We ran DFT-r2SCAN on ZrCoGe (zirconium cobalt germanide) (space group Pnma) (uniaxial strain ∥ [010]: -1%) and found that its calculated electronic band gap is 0.00 eV.

When Hg₂STe (space group Pmc2₁) is calculated with DFT-r2SCAN, the formation enthalpy is -0.17 eV/atom.

When CuZnF5 (space group C2/m) is calculated with DFT-PBEsol, the average DOS within approximately ±0.2 eV of the Fermi level is 0.182 states/eV per atom, the degree of spin polarisation around EF is 35.35 % and the largest atomic spin magnetic moment is 0.610 Bohr magnetons.

When CsScS₂ (cesium scandium sulfide) (space group P6₃/mmc) (at 1 GPa) is calculated with r2SCAN+SOC, the effective mass of electrons is 0.56 m0.

We ran rVV10 on C₄H₁₁NO₂S (space group Pmn2₁) and found that its effective mass of electrons is 0.98 m0.

We ran DFT-PBEsol on Zr12Al5InN6 (space group P-62m) and found that its formation enthalpy is -1.22 eV/atom.

When W₂CrTe₄Se₂ (space group P3m1) is calculated with BLYP (remark: doubtful: it includes the strain energy of another functional's geometry), the formation enthalpy is -0.06 eV/atom.

When PNO₂H₆ (space group C2/m) is calculated with mBEEF, the average DOS within approximately ±0.2 eV of the Fermi level is 0.504 states/eV per atom.

When In2B2N3P (space group Imm2) is calculated with DFT-PBEsol, the volume per atom is 12.6 A^3/atom.

We ran PET-OMAD-S (machine-learned potential) on Ti5In11 (space group P4mm) and found that its lowest q = 0 optical phonon frequency ν_opt (minus sign if imaginary) is 36.49 cm-1.

When Be₂Zn₃Se₃Te₂ (space group Cm) is calculated with DFT-HSE06, the volume per atom is 22.6 A^3/atom.

When Mg₂SnHg₂Se₅ (magnesium tin mercury selenide) (space group R3m) is calculated with MACE-MPA-0 (machine-learned potential), the lowest q = 0 optical phonon frequency ν_opt (minus sign if imaginary) is -39.84 cm-1.

When LaCoIrAsP (space group C222) is calculated with PBEsol+DMFT, the largest long-lived d-shell local moment in the paramagnetic state is 0.311 Bohr magnetons, the highest instantaneous on-site magnetic moment of the d electrons is 1.420 Bohr magnetons and the m*/m_band is 1.259.

When FeB₂ (iron boride) (space group R3̄m) is calculated with DFT-PBEsol, the volume per atom is 7.5 A^3/atom. Experimentally, FeB2 (P6/mmm) has a volume of 8.12 Å³/atom (diffraction).

When Sr₂BiTaO₆ (strontium bismuth tantalum oxide) (space group Fm3̄m) is calculated with SCAN, the volume per atom is 15.3 A^3/atom.

We ran DFT (LDA) on Ga₇N₃As₄ (space group R3m) (at 16 GPa) and found that its calculated electronic band gap is 0.00 eV.